Computed values

| compound | space group | case | functional | remark | result | measured |
|---|---|---|---|---|---|---|
| cubic K$_{2}$TeBr$_{6}$ | - | - | DFT-r2SCAN | - | volume 35 Å³ per atom | volume = 34.47 Å³/atom (diffraction) |
| Cd3CoS4 | Amm2 | - | DFT-PBE | doubtful | hole mass (harmonic mean over directions) 1.174 m_e | - |
| GeI2 | - | sheet | DFT-PBEsol | without LO-TO splitting | highest zone-center phonon frequency 182 cm⁻¹ | - |
| tetragonal PbSnO$_{3}$ | P4mm, no. 99 | - | DFT-HSE06 | - | calculated smallest direct gap 3.818 eV | PbSnO3 (Fd-3m): band gap = 2.8 eV (powder, UV-vis diffuse reflectance) |
| monoclinic MgZnFe$_{2}$F$_{10}$ | C2, no. 5 | - | DFT-PBEsol | not the ground state; doubtful | mean electron effective mass 5.01 electron masses | - |
| wurtzite ZnS | - | uniaxially strained by -2% along [11$\bar{2}$0] | SevenNet-0+D3(BJ) (machine-learned potential) | - | energy relative to the unstrained cell 2.032 meV/atom; uniaxial stress, positive in tension -1.669 GPa | - |
| Ga2AlP3 | Cc | - | DFT-PBEsol | - | volume 20 Å³ per atom | - |
| tetragonal Ba$_{2}$TiSnO$_{6}$ | P4/mmm, no. 123 | +2.4% (001) biaxial strain | B3LYP | - | calculated smallest direct gap 4.425 eV | - |
| monoclinic ordered Ge$_{0.5}$Si$_{2.5}$N$_{4}$ | Pm, no. 6 | -1.2% (100) biaxial strain | PBE0 | - | calculated smallest direct gap 6.698 eV | - |
| trigonal ordered Cd$_{0.5}$Zn$_{0.5}$Te | P3m1, no. 156 | -0.5% (0001) biaxial strain | bond-order (force field) | without LO-TO splitting | highest zone-center phonon frequency 227 cm⁻¹ | - |
| CuSnO2 | P4mm | - | optB88-vdW | - | volume 15 Å³ per atom | - |
| trigonal Mn$_{2}$SbBr | P3m1, no. 156 | - | rVV10 | - | formation energy 0.0 eV per atom | - |